First-principles data

Within r²SCAN, Ac2Ge3 (space group I-42d) is found to have an atomic volume of 29.2 Å³/atom.
Within r²SCAN+rVV10, SmBiMoO5 (space group P4/mmm) is found to have an atomic volume of 16.4 Å³/atom.
Ni5B3 (space group #63) was studied in r²SCAN, where its atomic volume equals 8.5 Å³/atom.
Mg3B2N4 (space group #14) was studied in r²SCAN, where its atomic volume equals 10.2 Å³/atom.
Within r²SCAN, MgCo2Ga (space group #225) is found to have an atomic volume of 12.9 Å³/atom.
BiAuO(SO4) (space group P21/c) was studied in r²SCAN+rVV10, where its atomic volume equals 14.6 Å³/atom.
Within r²SCAN, CaTiRhAgBi3 (space group P3m1) is found to have an atomic volume of 25.0 Å³/atom.
Co7TaO12 (space group #146) was studied in r²SCAN+U, where its atomic volume equals 9.7 Å³/atom.
elpasolite Rb2KScF6 (space group Fm-3m) was studied in r²SCAN, where its atomic volume equals 18.4 Å³/atom. In experiments on it, the volume is 18.34 Å³/atom (300 K, diffraction).
Within r²SCAN, Co3NiPt4 (space group #123) is found to have an atomic volume of 13.3 Å³/atom.
In2NbO3 (space group #191) was studied in r²SCAN, where its atomic volume equals 21.2 Å³/atom.
Within r²SCAN+rVV10, AlCrGeSe5 (space group #2) is found to have an atomic volume of 25.5 Å³/atom.
Within r²SCAN+U, ZnSc2CrO6 (space group #15) is found to have an atomic volume of 11.5 Å³/atom.
Within r²SCAN, SrZnO (space group P4/nmm) is found to have an atomic volume of 17.0 Å³/atom.
Within r²SCAN+rVV10, Ti4CO4 (space group #147) is found to have an atomic volume of 10.2 Å³/atom.
Within r²SCAN+rVV10, NbP2Se7 (space group #66) is found to have an atomic volume of 26.8 Å³/atom.
Within r²SCAN+U+rVV10, FeSb3O6 (space group P63/mmc) is found to have an atomic volume of 15.8 Å³/atom.
Within r²SCAN+rVV10, CoAu2Te5 (space group #12) is found to have an atomic volume of 26.2 Å³/atom.
Within r²SCAN, Ba4CaGe (space group #129) is found to have an atomic volume of 50.6 Å³/atom.
YScAl2O6 (space group #26) was studied in r²SCAN, where its atomic volume equals 9.8 Å³/atom.
Cu2SiS3 (space group #44) was studied in r²SCAN, where its atomic volume equals 17.4 Å³/atom.
LaYb2N3 (space group #166) was studied in r²SCAN, where its atomic volume equals 14.9 Å³/atom.
Sr2SbF (space group #122) was studied in r²SCAN, where its atomic volume equals 29.0 Å³/atom.
Nb2S5 (space group #11) was studied in r²SCAN+rVV10, where its atomic volume equals 19.7 Å³/atom.
Within r²SCAN, Ba2NiRuTe6 (space group #10) is found to have an atomic volume of 32.5 Å³/atom.
Within r²SCAN+U, MgTi3O4 (space group #221) is found to have an atomic volume of 10.3 Å³/atom.
Within r²SCAN+rVV10, TaCo2As3 (space group Pn-3m) is found to have an atomic volume of 15.4 Å³/atom.
Ge3O5 (space group #14) was studied in r²SCAN, where its atomic volume equals 11.0 Å³/atom.
Within HSE06, Cs2Na2Tc2O3(PO4)2 (space group #176) is found to have an atomic volume of 16.4 Å³/atom.
Within r²SCAN, SrLaCuN2 (space group Pnma) is found to have an atomic volume of 18.0 Å³/atom.
La2CuGaO6 (space group #155) was studied in r²SCAN+U, where its atomic volume equals 11.7 Å³/atom.
CsPaSe3 (space group #221) was studied in HSEsol, where its atomic volume equals 32.4 Å³/atom.